r2SCAN+D3(BJ) gives Hf2PtSe4Te2 (space group P3m1) a volume per atom of 25 Å³ per atom.
DFT (PBE) gives Zr$_{2}$FeAl (space group #57) a volume per atom of 18 Å³ per atom.
DFT (r2SCAN) predicts that tetragonal caesium superoxide ((001)-plane biaxial strain: -1.2%) has a volume per atom of 23 Å³ per atom. When unstrained CsO2 (I4/mmm) is measured, the volume is 24.55 Å³/atom (diffraction).
PW91 gives chalcopyrite copper indium disulfide a volume per atom of 22 Å³ per atom. Measurements on CuInS2 (I-42d) find a volume of 21.22 Å³/atom (diffraction).
GFN1-xTB (tight binding) gives GeBi4Te7 (space group P-3m1) a volume per atom of 29 Å³ per atom.
GFN1-xTB (tight binding) predicts that SnSi4 (space group Imma) has a volume per atom of 24 Å³ per atom.
DFT (LDA) predicts that In$_{2}$NP (space group #187) has a volume per atom of 20 Å³ per atom.
PET-OMat-S (machine-learned potential) gives Yb$_{2}$RbTlS$_{2}$Se$_{2}$ (space group #160) ((0001)-plane biaxial strain: -1.2%) a volume per atom of 27 Å³ per atom.
PBE+U predicts that Co$_{3}$InGaO$_{6}$ (space group #8) has a volume per atom of 12 Å³ per atom.
DFT (LDA) predicts that dibarium nitride (space group #166) has a volume per atom of 32 Å³ per atom. In the lab, Ba2N (R-3m) shows a volume of 35.03 Å³/atom (293 K, diffraction).
MACE-MPA-0 (machine-learned potential) gives GeSi3O8 (space group Immm) a volume per atom of 8 Å³ per atom.
CHGNet 0.3.0 (machine-learned potential) predicts that Hf$_{2}$WVO$_{8}$ (space group #65) ((100)-plane biaxial strain: +1%) has a volume per atom of 12 Å³ per atom.
rigid-ion Morse (force field) predicts that ordered Ge$_{0.5}$Si$_{0.5}$O$_{2}$ (space group #65) ([100] axis strained uniaxially by -1%) has a volume per atom of 9 Å³ per atom.
DFT (PBE) gives PbSn$_{4}$Se$_{5}$ (space group #139) ((001)-plane biaxial strain: +1.2%) a volume per atom of 29 Å³ per atom.
DFT (PBE) gives IrCoCuAl (space group #216) a volume per atom of 13 Å³ per atom.
GFN1-xTB (tight binding) predicts that ordered Sn$_{0.5}$Si$_{0.125}$Ge$_{0.375}$ (space group #156) ((0001)-plane biaxial strain: +1.5%) has a volume per atom of 29 Å³ per atom.
PET-OMat-S (machine-learned potential) predicts that GeBiSbTe4 (space group P2/m) has a volume per atom of 31 Å³ per atom.
PET-OMat-S (machine-learned potential) predicts that α-elemental tin (space group #227) has a volume per atom of 37 Å³ per atom. In the lab, it shows a volume of 34.19 Å³/atom (diffraction).
PET-OMat-S (machine-learned potential) predicts that manganese bismuthide (space group #194) has a volume per atom of 23 Å³ per atom. In experiments on it, the volume is 24.50 Å³/atom (diffraction).
DFT (LDA) gives ScPbPBr$_{2}$ (space group #187) (at a pressure of 1.5 GPa) a volume per atom of 31 Å³ per atom.
GFN1-xTB (tight binding) predicts that Si$_{2}$C$_{3}$ (space group #160) has a volume per atom of 10 Å³ per atom.
GFN1-xTB (tight binding) gives GeSi4 (space group C2/m) a volume per atom of 22 Å³ per atom.
PET-OMat-S+D3(BJ) (machine-learned potential) predicts that elemental selenium (space group #152) ((0001)-plane biaxial strain: -1.5%) has a volume per atom of 25 Å³ per atom. In the lab, unstrained Se (P3121) shows a volume of 26.10 Å³/atom (diffraction).
AM05 predicts that Ba$_{2}$TiNbO$_{6}$ (space group #123) has a volume per atom of 13 Å³ per atom.